formula  space group  case  functional  average volume per atom [Å^3/atom]  experiment
monoclinic W2Ru4IrPt  C2, monoclinic  Amm2 configuration  GGA-PBEsol  14.1  -
rock-salt SnTe  Fm-3m  +1% uniaxial strain along [111]  TM  31.1  unstrained SnTe (Fm-3m): volume = 31.45 Å³/atom (diffraction)